Calculated properties

At the r2SCAN+U+rVV10 level, Mn2O(SeO3)2 in C2 shows an atomic volume of 14.9 A^3/atom.

At the DFT-r2SCAN level, orthorhombic V$_{3}$OF$_{5}$ in Pmn2$_{1}$, No. 31 (remark: the magnetic order is undecided) shows a largest local moment of 1.97 μ_B, a magnetization of 0.88 T and a magnetic energy difference ΔE = E$_{other}$ − E$_{FM}$ (lowest-energy other order) of 0.0 meV per magnetic atom.

According to DFT-r2SCAN, monoclinic KV(SO$_{4}$)$_{2}$ in C2/m, No. 12 (remark: the magnetic order is undecided) has a magnetic moment of 0.17 μB per atom.

At the DFT-r2SCAN level, orthorhombic PdSbO$_{4}$ in Cmmm, No. 65 shows an atomic volume of 11.6 A^3/atom.

At the DFT-PBE level, β-Cr2N in P-31m shows a crystallographic density D$_{x}$ of 6.68 g/cm3, a decomposition energy (negative if stable) of -49 meV atom⁻¹, an E$_{coh}$ per atom of 4.90 eV atom⁻¹ and a DOS(E$_{F}$) of 0.91 per eV per atom. In the lab, Cr2N (P-31m) shows a density of 6.51 g/cm³ (X-ray density) and a cohesive energy of 4.78 eV per atom (hexagonal, atomization enthalpy at 298 K, thermochemical cycle).

At the r2SCAN+U level, trigonal KCoIO$_{6}$ in P312, No. 149 (remark: the magnetic order is undecided) shows a largest local moment of 0.93 μ_B, a magnetization of 0.09 T and a magnetic energy difference ΔE = E$_{other}$ − E$_{FM}$ (lowest-energy other order) of 0.0 meV per magnetic atom.

At the DFT-HSE06 level, L21 Fe$_{2}$TiSi shows a calculated smallest direct band-gap energy E$_{g}$,dir of 2.11 eV. Experimentally, Fe2TiSi (full Heusler L2_1, Fm-3m) has a band gap of 0.4 eV (film, 300 K, optical absorption).

According to DFT-r2SCAN, orthorhombic MnIrP in Pnma, No. 62 has a magnetic moment of 1.19 μB per atom.

According to PBEsol, on the structure from r2SCAN+U, tetragonal HgMnV$_{2}$O$_{6}$ in I4/mmm, No. 139 has an optical dielectric constant ε$_{∞}$ (PBEsol) of 3.72.

At the r2SCAN+rVV10 level, Rb2CrI2Cl2 in Cmce shows a crystallographic density D$_{x}$ of 3.93 g/cm3, a decomposition energy (negative if stable) of -25 meV atom⁻¹ and an E$_{coh}$ per atom of 3.21 eV atom⁻¹.

According to DFT-r2SCAN, orthorhombic CuIrS$_{2}$ in Pnma, No. 62 has a magnetic moment of 0.00 μB per atom.

At the r2SCAN+rVV10 level, hexagonal CsZrBr$_{3}$ in P-6m2, No. 187 shows a calculated smallest direct band-gap energy E$_{g}$,dir of 0.51 eV.

According to r2SCAN+rVV10, Na3GdF6 in R-3 (remark: the magnetic order is undecided) has a magnetic moment of 0.70 μB per atom.

According to DFT-r2SCAN, monoclinic NiP$_{2}$ (nickel diphosphide) in P2$_{1}$/c, No. 14 has an atomic volume of 13.5 A^3/atom. In the lab, NiP2 (C2/c) shows a volume of 14.50 Å³/atom (diffraction).

According to r2SCAN+U, LiOsWO6 in P-421m has an atomic volume of 10.9 A^3/atom.

At the DFT-r2SCAN level, TiRhBi in F-43m shows a bulk elastic modulus of 138 GPa.